Calculated properties

1. Tl-2212 (Tl-2212): r2SCAN+U atomic volume 15 A^3/atom [observed: volume = 14.52 Å³/atom (diffraction)]
2. Ca8Pd2Sb (space group C2/m): r²SCAN average Ca Bader charge 1.14 e, average Pd Bader charge -3.34 e, average Sb Bader charge -2.43 e
3. Y2RhGa3 (space group P63/mmc): r²SCAN unscreened Drude plasma frequency ħω_p 2.31 eV, lowest of the three principal unscreened plasma energies 2.12 eV, ħω of the lowest plasmon 14.72 eV, fraction of incident sunlight absorbed by an opaque specimen 47 %, visible light transmittance of a 10 nm film 23 %, width of the energy range where the principal components of Re ε differ in sign 0.00 eV
4. Rb2CuAgH4 (space group Fddd): r²SCAN heat of formation -0.1 eV atom⁻¹
5. Ca2Ni7P4 (space group Pmn21): r²SCAN stiffness coefficient c11 232 GPa, stiffness coefficient c12 100 GPa, stiffness coefficient c13 93.6 GPa, stiffness coefficient c22 241 GPa, stiffness coefficient c23 80.9 GPa, stiffness coefficient c33 234 GPa
6. CaAu6Si2 (space group P4/mmm): r²SCAN modulus of rigidity (G) 22.2 GPa, modulus of elasticity 62.6 GPa, Poisson ratio 0.41, mass per unit volume 12.8 g/cm³, incompressibility K 116 GPa, universal anisotropy factor AU 3.8
7. V2Cr4Al3C3 (space group C2/c): r²SCAN stiffness coefficient c44 132 GPa, stiffness coefficient c55 133 GPa, stiffness coefficient c66 138 GPa, stiffness coefficient c15 0.6 GPa, stiffness coefficient c25 1.0 GPa, stiffness coefficient c35 3.0 GPa
8. Y2SnS4 (space group C2/m): r2SCAN+rVV10 stiffness coefficient c46 -1.4 GPa